Computed values

compound	symmetry	system	functional	remark	result	observed
trigonal C3Ge4Sn	P3m1	-	GFN1-xTB (tight binding)	-	single-crystal elastic constant C33 241.6 GPa; single-crystal elastic constant C44 32.44 GPa	-
rhombohedral GaInO3	R3c	-	LDA	-	single-crystal elastic constant C33 252.9 GPa; single-crystal elastic constant C44 73.67 GPa; Voigt-Reuss-Hill Poisson ratio ν_VRH 0.314; longitudinal acoustic velocity (polycrystalline average) 6.483 km/s; polycrystalline transverse sound velocity 3.378 km/s; Debye temperature (elastic) 510.0 K	-
tetragonal ordered Ba0.5Sr0.5Hf0.5Ti0.5O3	P4_2/mmc	-	PBEsol	-	single-crystal elastic constant C33 340.2 GPa; single-crystal elastic constant C44 100.5 GPa	-
trigonal S4WZr	P-3m1	-	GFN1-xTB (tight binding)	doubtful: it relaxed to a cell whose proportions differ from the given one's by over 8%	single-crystal elastic constant C33 77.66 GPa; single-crystal elastic constant C44 9.01 GPa; Voigt-Reuss-Hill Poisson ratio ν_VRH 0.315	-
trigonal ordered MgS0.25Se0.5Te0.25	P3m1	-	PBEsol	-	single-crystal elastic constant C33 64.83 GPa; single-crystal elastic constant C44 12.34 GPa; Voigt-Reuss-Hill Poisson ratio ν_VRH 0.362; longitudinal acoustic velocity (polycrystalline average) 4.462 km/s; polycrystalline transverse sound velocity 2.075 km/s; Debye temperature (elastic) 232.3 K	-
2H-Te2W	-	-	rev-vdW-DF2	-	single-crystal elastic constant C33 46.87 GPa; single-crystal elastic constant C44 21.15 GPa; Voigt-Reuss-Hill Poisson ratio ν_VRH 0.177	-
trigonal Al2AsGaSb2	P3m1	-	PBEsol	-	single-crystal elastic constant C33 114.0 GPa; single-crystal elastic constant C44 28.76 GPa	-
tetragonal Ni2Si2Y	I4/mmm	-	PBEsol	-	single-crystal elastic constant C33 239.2 GPa; single-crystal elastic constant C44 89.35 GPa; Voigt-Reuss-Hill Poisson ratio ν_VRH 0.284; longitudinal acoustic velocity (polycrystalline average) 6.443 km/s; polycrystalline transverse sound velocity 3.538 km/s; Debye temperature (elastic) 480.9 K	-
tetragonal ordered AlP0.5As0.5	P-4m2	-	LDA	-	single-crystal elastic constant C33 122.1 GPa; single-crystal elastic constant C44 59.25 GPa; Voigt-Reuss-Hill Poisson ratio ν_VRH 0.262; Vickers hardness predicted by an empirical model 6.943 GPa; longitudinal acoustic velocity (polycrystalline average) 6.741 km/s; polycrystalline transverse sound velocity 3.826 km/s	-
tetragonal Al2LaO6Y	P4/mmm	-	PBEsol	-	single-crystal elastic constant C33 380.1 GPa; single-crystal elastic constant C44 153.6 GPa	-
trigonal Al2GaSb3	P3m1	-	LDA	-	single-crystal elastic constant C33 112.0 GPa; single-crystal elastic constant C44 29.25 GPa	-
PbCl2	P42/mnm	on the lattice of PbBr2	PBEsol	-	single-crystal elastic constant C33 34.98 GPa; single-crystal elastic constant C44 8.09 GPa; Voigt-Reuss-Hill Poisson ratio ν_VRH 0.244; longitudinal acoustic velocity (polycrystalline average) 2.461 km/s; polycrystalline transverse sound velocity 1.432 km/s; Debye temperature (elastic) 141.5 K	unstrained PbCl2 (orthorhombic, Pnma): Poisson's ratio = 0.342 (298 K, Hill average of single-crystal constants, Brillouin scattering elastic constants), longitudinal speed of sound = 2.698 km/s (single crystal, 298 K, isotropic Hill average from single-crystal elastic constants, Brillouin scattering), transverse speed of sound = 1.323 km/s (single crystal, 298 K, isotropic Hill average from single-crystal elastic constants, Brillouin scattering), Debye temperature = 148.7 K (298 K, from elastic constants, from Hill average velocities, Brillouin scattering elastic constants)
hexagonal ReSSe	P6_3mc	-	optB88-vdW	-	single-crystal elastic constant C33 63.05 GPa; single-crystal elastic constant C44 17.88 GPa	-
trigonal S	P3_221	-	PBEsol	-	single-crystal elastic constant C33 121.1 GPa; single-crystal elastic constant C44 9.51 GPa; Voigt-Reuss-Hill Poisson ratio ν_VRH 0.262	S (amorphous, glassy): Poisson's ratio = 0.379 (273 K)
alpha-quartz GeO2	-	-	r2SCAN	-	single-crystal elastic constant C33 111.3 GPa; single-crystal elastic constant C44 34.63 GPa; Voigt-Reuss-Hill Poisson ratio ν_VRH 0.230; longitudinal acoustic velocity (polycrystalline average) 4.270 km/s; polycrystalline transverse sound velocity 2.528 km/s; Debye temperature (elastic) 349.3 K	C33 = 118 GPa (single crystal, Brillouin scattering), C44 = 38.6 GPa (single crystal, Brillouin scattering), longitudinal speed of sound = 4.1 km/s (α-quartz, polycrystal), transverse speed of sound = 2.55 km/s (α-quartz, polycrystal); GeO2 (amorphous): Poisson's ratio = 0.21; GeO2 (tetragonal, P42/mnm): Debye temperature = 870 K
tetragonal ClMgP3Zr2	P4/mmm	-	PBEsol	-	single-crystal elastic constant C33 221.3 GPa; single-crystal elastic constant C44 29.90 GPa; Voigt-Reuss-Hill Poisson ratio ν_VRH 0.275; longitudinal acoustic velocity (polycrystalline average) 6.402 km/s; polycrystalline transverse sound velocity 3.569 km/s; Debye temperature (elastic) 435.8 K	-
tetragonal CoMgTe2	P-4m2	-	revPBE	not the ground state; doubtful	single-crystal elastic constant C33 48.31 GPa; single-crystal elastic constant C44 16.84 GPa; largest on-site spin moment 2.429 μB; Voigt-Reuss-Hill Poisson ratio ν_VRH 0.339; longitudinal acoustic velocity (polycrystalline average) 3.546 km/s; polycrystalline transverse sound velocity 1.750 km/s	-
wurtzite AlAs	P63mc	-	PBEsol	-	single-crystal elastic constant C33 146.8 GPa; single-crystal elastic constant C44 30.95 GPa; Voigt-Reuss-Hill Poisson ratio ν_VRH 0.277; Vickers hardness predicted by an empirical model 5.738 GPa; longitudinal acoustic velocity (polycrystalline average) 5.772 km/s; polycrystalline transverse sound velocity 3.208 km/s	AlAs (F-43m): Knoop hardness = 5 GPa, longitudinal speed of sound = 5.7 km/s (approximate, derived from GaAs/AlAs superlattice line frequencies with elastic model, along growth axis, Raman folded acoustic phonons); AlAs (zincblende, F-43m): Poisson's ratio = 0.26
hexagonal BaCl2	P-62m	-	PBE	-	single-crystal elastic constant C33 48.40 GPa; single-crystal elastic constant C44 15.19 GPa	-
wurtzite CdSe	P6_3mc	-	PBE	-	single-crystal elastic constant C33 74.40 GPa; single-crystal elastic constant C44 12.73 GPa; Voigt-Reuss-Hill Poisson ratio ν_VRH 0.353; longitudinal acoustic velocity (polycrystalline average) 3.498 km/s; polycrystalline transverse sound velocity 1.669 km/s; Debye temperature (elastic) 179.7 K	C33 = 83.55 GPa (hexagonal, single crystal, 298 K), C44 = 13 GPa, Poisson's ratio = 0.37, longitudinal speed of sound = 3.86 km/s (single crystal, 300 K, piezoelectrically active mode), transverse speed of sound = 1.54 km/s (single crystal, 300 K, piezoelectrically active shear mode), Debye temperature = 181 K
tetragonal ordered In0.25Ga0.5Sc0.25N	P-42m	-	PBEsol	-	single-crystal elastic constant C33 231.6 GPa; single-crystal elastic constant C44 83.59 GPa	-
AlIn3PSb3	R3m	-	r2SCAN	-	single-crystal elastic constant C33 98.97 GPa; single-crystal elastic constant C44 23.43 GPa; Voigt-Reuss-Hill Poisson ratio ν_VRH 0.278; Vickers hardness predicted by an empirical model 4.061 GPa; longitudinal acoustic velocity (polycrystalline average) 4.131 km/s; polycrystalline transverse sound velocity 2.290 km/s	-
tetragonal AsNbSi	P4/nmm	-	r2SCAN	-	single-crystal elastic constant C33 319.8 GPa; single-crystal elastic constant C44 66.30 GPa; Voigt-Reuss-Hill Poisson ratio ν_VRH 0.250; longitudinal acoustic velocity (polycrystalline average) 6.554 km/s; polycrystalline transverse sound velocity 3.782 km/s; Debye temperature (elastic) 494.4 K	-
w-BN	P6_3mc	-	PBEsol	-	single-crystal elastic constant C33 1052 GPa; single-crystal elastic constant C44 333.1 GPa; Voigt-Reuss-Hill Poisson ratio ν_VRH 0.124; Vickers hardness predicted by an empirical model 58.86 GPa; longitudinal acoustic velocity (polycrystalline average) 16.10 km/s; polycrystalline transverse sound velocity 10.55 km/s	Knoop hardness = 3400 kgf/mm² (wurtzite), longitudinal speed of sound = 16000 m/s (wurtzite, orientational average, inelastic X-ray scattering), transverse speed of sound = 11450 m/s (wurtzite, orientational average, inelastic X-ray scattering); BN (cubic, F-43m): Poisson's ratio = 0.12